Task: estimate the LDA result for La4PTe2Se (P2/m).
Answer: density of states within about 0.2 eV of the Fermi level 0.498 states/eV per atom

Task: estimate the HSE06 result for orthorhombic Sr4SnGeO8 (No. 65).
Answer: calculated band gap 4.46 eV

Q: What does TASK give for Pb2CdS2Se (Imm2)?
A: The calculated band gap is 1.37 eV.

Task: estimate the PBEsol result for monoclinic CdSnS (No. 11).
Answer: volume 24.5 Å³/atom

Task: estimate the revPBE0 result for orthorhombic SrAu2GeO4 (No. 23).
Answer: reflectance at 589 nm 16.14 %, refractive index at 589 nm 2.343, extinction coefficient at 589 nm 0.000, refractive index at 193 nm 2.042 and extinction coefficient at 193 nm 1.019

Task: estimate the WC result for UPt2Sn (P63/mmc) (+2.4% biaxial strain in the (0001) plane, other dimensions held).
Answer: magnetic moment 0.40 μB/atom

Q: What does HSE06 give for rhombohedral ScAl3N4 (No. 160)?
A: The lattice constant a is 3.165 Å, the lattice constant c is 31.44 Å, the density is 3.323 g/cm³, the mean distance to the nearest neighbour is 1.911 Å, the shortest distance from Sc to its first shell of neighbours is 2.013 Å and the longest distance from Sc to its first shell of neighbours is 2.139 Å.

Q: What does r²SCANh give for rhombohedral K2CdSnI6 (No. 146) (+2% biaxial strain in (0001), no Poisson relaxation)?
A: The calculated smallest direct gap is 2.488 eV.

Task: estimate the LAK result for orthorhombic SnAl2GeP4 (No. 42).
Answer: density of states within about 0.2 eV of the Fermi level 0.127 states/eV per atom

Task: estimate the HSE06 result for tetragonal NaTaF6 (sodium hexafluorotantalate) (No. 132).
Answer: calculated band gap 8.49 eV

Q: What does PET-OMAD-S (machine-learned potential) give for hexagonal MgTl2P2 (No. 194)?
A: The volume is 23.8 Å³/atom.

Q: What does PBEsol give for Mg4WTe3O16 (C2) (-2% biaxial strain in the (001) plane) (remark: doubtful)?
A: The hole mass (harmonic mean over directions) is 5.948 m_e.

In the lab, C12H12S4 (P21/c) at ambient pressure shows a volume of 10.66 Å³/atom (296 K, diffraction).
Task: estimate the rVV10 result for monoclinic C12H12S4 (No. 14) (at p = 3 GPa).
Answer: volume 8.9 Å³/atom

Task: estimate the r²SCAN result for HfTiP (P-62m) (+1% uniaxial strain along [11-20]) (remark: doubtful: two programs disagree under PBEsol).
Answer: extinction coefficient at 589 nm 3.921

Task: estimate the HSE06 result for monoclinic MgSnAs2O8 (No. 12).
Answer: calculated band gap 3.69 eV

Task: estimate the PBEsol result for monoclinic KHSe (No. 11).
Answer: transverse speed of sound in a polycrystal 1.492 km/s and elastic Debye temperature 170.8 K

Task: estimate the r²SCAN result for monoclinic Na2ScAsSe2S2 (No. 10) (remark: doubtful).
Answer: electron effective mass 0.29 m_e

Task: estimate the HSE06 result for Sr3Mg2Li2As4 (P-3m1).
Answer: formation energy -1.14 eV/atom

Task: estimate the PBEsol+SOC result for PbMoF6 (R-3m).
Answer: largest spin moment on one atom 1.663 μB and largest orbital moment on one atom, in size 0.376 μB

Task: estimate the vdW-DF2 result for triclinic C20H14N4 (No. 2) (remark: doubtful).
Answer: hole mass (harmonic mean over directions) 2.591 m_e

Task: estimate the HSE06 result for tetragonal Mo4Al (No. 87).
Answer: calculated band gap 0.00 eV

Task: estimate the HSE06 result for tetragonal Hg2GeSiAs4 (No. 121) (fixed Hg2SnSiAs4 cell).
Answer: density of states within about 0.2 eV of the Fermi level 0.081 states/eV per atom

Task: estimate the rev-vdW-DF2 result for carbon dioxide-III (at p = 2 GPa).
Answer: lowest optical phonon at the zone centre (negative if imaginary) 82.43 cm⁻¹

Task: estimate the PBEsol result for orthorhombic Au3Ge (No. 44).
Answer: longitudinal speed of sound in a polycrystal 2.943 km/s, transverse speed of sound in a polycrystal 1.035 km/s and elastic Debye temperature 134.6 K

Q: What does HSE06 give for tetragonal PrSCl (No. 129)?
A: The calculated band gap is 1.70 eV.

In experiments on unstrained Ba2BiSbO6 (R-3), the volume is 15.66 Å³/atom (diffraction).
Task: estimate the vdW-DF2 result for rhombohedral double perovskite Ba2BiSbO6 (biaxial ε∥ = -1%, (0001) plane).
Answer: volume 16.8 Å³/atom

Measurements on Ag (phase not stated) find a density of 10.5 g/cm³ (293 K, cubic).
Task: estimate the PBEsol result for body-centered cubic metallic silver.
Answer: density 10.69 g/cm³, mean distance to the nearest neighbour 2.792 Å, lattice constant a 3.224 Å and mean distance from the Ag site to its 8 nearest neighbours 2.792 Å

Q: What does PBEsol give for rhombohedral Nb3Sb2 (No. 166)?
A: The volume is 20.8 Å³/atom.

Task: estimate the r²SCAN+D3(BJ) result for tetragonal MgSn2O3 (No. 99).
Answer: formation energy -1.78 eV/atom

Task: estimate the vdW-DF-cx result for tetragonal ScRhPtSn (No. 119) (biaxial ε∥ = +3%, (110) plane).
Answer: density of states within about 0.2 eV of the Fermi level 0.506 states/eV per atom and mean Fermi velocity 2.620 10⁵ m/s

Q: What does PBEsol give for tetragonal Mg2Hf2Sc (No. 139)?
A: The elastic constant C33 is 93.27 GPa, the elastic constant C44 is 59.02 GPa, the Poisson's ratio (Hill average) is 0.260, the longitudinal speed of sound in a polycrystal is 4.175 km/s, the transverse speed of sound in a polycrystal is 2.379 km/s and the elastic Debye temperature is 282.7 K.

Task: estimate the PBEsol result for cubic RhFe7 (No. 225) (remark: doubtful).
Answer: calculated band gap 0.00 eV